ZrAu4 (I4/mmm) by GGA-PBEsol (remark: doubtful: a reported test of magnetic order or of stability may not show what is said of it) → bulk modulus 164 GPa
RbKCaH4 (I4mm), (100) face, d_slab = 11.0 Å by GGA-PBEsol → surface energy 0.29 J/m²
potassium hexafluoroplatinate(V) (R-3m) by r²SCAN → density of states within about 0.2 eV of the Fermi level 1.322 states/eV per atom
Na3TeH (P63/mmc), P substituting for Te, 1 in 6 by RS-DDH (remark: doubtful: the run may have ended in a false, metastable or unconverged electronic or spin state) → calculated widest gap near the Fermi level 2.265 eV, calculated gap between filled and empty levels 0.000 eV
ZrSc3Ir6In4 (Pm) by r²SCAN → density 11.73 g/cm³, mean distance to the nearest neighbour 2.723 Å, lattice constant a 7.728 Å, lattice constant b 4.548 Å, lattice constant c 7.873 Å, β of the conventional cell 109.9 °
Hf3ZrS2Se6 (Pm), two-dimensional structure, thickness of 2 layers by mTASK (remark: doubtful) → electron effective mass 0.44 electron masses
TiMnO4 (P2/c) by DFT-LDA (remark: not the ground state) → calculated band gap 0.50 eV
SrTiO3 (Amm2) by HSE → calculated band gap 3.39 eV; vs measured: SrTiO3 (Pm-3m): band gap = 3.2 eV (powder, photoelectrochemical photocurrent spectrum)